Computed values

* Sr3Mn2P2F4 in I4/mmm: r2SCAN formation energy from the elements -2.80 eV/atom
* Mn2V2O9 in C2/m: r2SCAN net spin moment 0.00 Bohr magnetons per atom
* MnNi3Ge in P4/nmm: PBE net spin moment 0.00 Bohr magnetons per atom
* Y2Ni3B6 in Cmmm: PBE K0 187 GPa
* LiMn2O4 in Imma: r²SCAN+U formation energy from the elements -2.07 eV/atom [experimental value: LiMn2O4 (Fd-3m): formation enthalpy = -1381 kJ/mol (298 K)]
* AlO(OH) in R3m, spin-restricted: PBE mass density 3.07 g cm⁻³, E_coh per atom 5.26 eV/atom [experimental value: AlO(OH) (diaspore, Pnma): density = 3.378 g/cm³ (298 K, X-ray density)]
* Ag4ZrS4 in I-42m: HSEsol net spin moment 0.00 Bohr magnetons per atom
* ordered Cs0.4Li0.6I in C2/m: r2SCAN mass density 3.87 g cm⁻³, energy above the convex hull of competing phases 5 meV per atom, E_coh per atom 2.79 eV/atom
* LiScS2 in R-3m: diffusion Monte Carlo on cohesion (with LDA's fixed nodes) E_coh (DMC) 4.85 eV/atom
* MnVF4 in P2: r²SCAN+U mass density 3.99 g cm⁻³
* SrCa2WO6 in P-1: r2SCAN calculated energy gap 3.71 eV
* MoSCl in P21/m: r²SCAN+rVV10 formation energy from the elements -0.89 eV/atom